[vdW-DF] B11 TiAu (P4/nmm, tetragonal): atomic volume = 18 Å^3/atom; vs measured: TiAu (Pm-3m): volume = 17.23 Å³/atom (diffraction)